Calculated properties

- Rb3Ti3P7S25 (P63): DFT (r2SCAN) r2SCAN band gap without spin-orbit coupling 1.53 eV
- C16H13N3O4 (P-1): DFT (r2SCAN) r2SCAN band gap without spin-orbit coupling 1.73 eV
- orthorhombic potassium lithium yttrium oxide (KLiY2O4) (Cmcm): DFT (r2SCAN) r2SCAN band gap without spin-orbit coupling 4.16 eV
- monoclinic Cs2CeI4Br2 (C2/m): DFT (r2SCAN) r2SCAN band gap without spin-orbit coupling 0.93 eV
- orthorhombic-I ZrO2 (Pbca): DFT (r2SCAN) r2SCAN band gap without spin-orbit coupling 4.11 eV; vs experiment: ZrO2 (P21/c): band gap 5.5 eV
- monoclinic C9H4N2O4Pb (P2_1/c): DFT (r2SCAN) r2SCAN band gap without spin-orbit coupling 3.34 eV
- monoclinic Cu2CdGeTe3S (Cm): DFT (r2SCAN) r2SCAN band gap without spin-orbit coupling 0.22 eV
- orthorhombic TiGeTe4 (Cmc2_1): DFT (r2SCAN) r2SCAN band gap without spin-orbit coupling 0.33 eV
- glaserite-type Na2BaMg(PO4)2 (P-3m1): DFT (r2SCAN) r2SCAN band gap without spin-orbit coupling 5.87 eV
- C14H11ClN4O2S (P-1): DFT (r2SCAN) r2SCAN band gap without spin-orbit coupling 2.17 eV
- orthorhombic C2HCuN4O2 (P2_12_12_1): DFT (r2SCAN) r2SCAN band gap without spin-orbit coupling 0.95 eV
- rhombohedral calcium mercury gallium bromide (CaHgGa2Br8) (R-3): DFT (r2SCAN) r2SCAN band gap without spin-orbit coupling 2.46 eV
- trigonal BiTeCl (bismuth tellurium chloride) (P3m1): DFT (r2SCAN) r2SCAN band gap without spin-orbit coupling 1.59 eV; vs experiment: BiTeCl (polar hexagonal layered, P63mc): band gap 0.7 eV (optical spectroscopy)
- trigonal potassium lithium platinum fluoride (K3Li2PtF9) (P-3m1): DFT (r2SCAN) r2SCAN band gap without spin-orbit coupling 3.21 eV
- triclinic C6H15ClN4O2 (P1): DFT (r2SCAN) r2SCAN band gap without spin-orbit coupling 5.43 eV
- orthorhombic barium magnesium titanium oxide (BaMg2Ti2O7) (Imm2): DFT (r2SCAN) r2SCAN band gap without spin-orbit coupling 2.69 eV
- monoclinic PtP2S6 (C2): DFT (r2SCAN) r2SCAN band gap without spin-orbit coupling 1.27 eV
- tetradymite-type Sb2Te2Se (R-3m): DFT (r2SCAN) r2SCAN band gap without spin-orbit coupling 0.21 eV; vs experiment: band gap 0.34 eV (296 K, optical transmission)
- RbLiHfF6 (P-31c): DFT (r2SCAN) r2SCAN band gap without spin-orbit coupling 8.22 eV
- monoclinic CaAl2SiO6 (C2/c): DFT (r2SCAN) r2SCAN band gap without spin-orbit coupling 5.03 eV
- orthorhombic C4H24B2MgN4 (P2_12_12): DFT (r2SCAN) r2SCAN band gap without spin-orbit coupling 6.64 eV
- rhombohedral SrSeF6 (R-3m): DFT (r2SCAN) r2SCAN band gap without spin-orbit coupling 4.30 eV
- Ca4Ti3O10 (Pbca): DFT (r2SCAN) r2SCAN band gap without spin-orbit coupling 2.87 eV
- orthorhombic Rb2HfSeS2 (Cmcm): DFT (r2SCAN) r2SCAN band gap without spin-orbit coupling 2.09 eV